Computed values

Q: What does GGA-PBE give for IrCo2 (space group I4/mcm)?
A: The volume per atom is 13.6 Å³/atom.

Task: estimate the GGA-PBE result for PtCoSi2 (space group P21/m).
Answer: volume per atom 13.5 Å³/atom

Q: What does RPBE give for BaSrHfZrO6 (space group P2/m) (at a pressure of 4 GPa)?
A: The volume per atom is 14.6 Å³/atom.

Task: estimate the r2SCAN+rVV10 result for NbW2HfSe8 (space group Pmm2).
Answer: volume per atom 22.1 Å³/atom

Task: estimate the GGA-PBE result for CrV2CSi (space group Cmcm).
Answer: volume per atom 11.5 Å³/atom

Q: What does PET-OMat-S (machine-learned potential) give for 4H-SiC (-0.5% uniaxial deformation along [0001])?
A: The volume per atom is 10.4 Å³/atom.
Experimentally, unstrained SiC (24-layer polytype, R3m) has a volume of 10.37 Å³/atom (diffraction).

Task: estimate the AM05 result for SrAl4 (space group I4/mmm).
Answer: volume per atom 21.7 Å³/atom

Task: estimate the rev-vdW-DF2 result for In2TeSe (space group P-6m2).
Answer: volume per atom 33.2 Å³/atom